Computed values

compound; space group; case; functional; remark; calculated band gap [eV]; measured
Fe2InS2; I4/mmm; -; HSE06; -; 0.00; -
GaMnB; #12; -; HSE12s; doubtful; 0.29; -
zinc blende gallium nitride; -; -; AM05; -; 1.75; band gap = 3.3 eV (zincblende, 0 K, direct)
T-YTaO4; I41/a; -; PBEsol; -; 4.30; YTaO4 (P2/c): optical gap = 5.1 eV (at an unstated temperature, from absorption and luminescence, on a powder)
Ba2Co3Rh3Pb4; P6/mmm; 1 + 1 superlattice; PBEsol+DMFT; -; 0.00; -
PtCo4W; #216; -; HSE06; -; 0.00; -
AgLi4; #87; -; HSE06; -; 0.00; -
β-W-type InNb3; -; -; PBEsol+DMFT; -; 0.00; band gap = 0 eV (a metal, no gap)
ordered AlSb0.5As0.5; #187; 1 + 1 superlattice; OFR2; -; 0.00; -
ordered Ta0.5Nb0.5Ir3; #187; 1 + 1 superlattice; HSE12; -; 0.00; -
BiZn2CdSb; #156; 3 + 3 superlattice; HSE06; -; 0.00; -
Cd2SrBaSb4; #99; 1 + 1 superlattice; HSE06; -; 0.00; -
GaAlAg2S4; #156; 3 + 3 superlattice; HSE06; -; 1.76; -
Ni3V; #59; -; LAK; -; 0.00; -
SnTeSe; #164; 2 + 2 superlattice; HSE06+D3(BJ); -; 0.00; -
InSe (indium monoselenide); #58; -; r²SCANh; -; 1.71; InSe (phase not stated): band gap = 1.19 eV (single crystal, 293 K)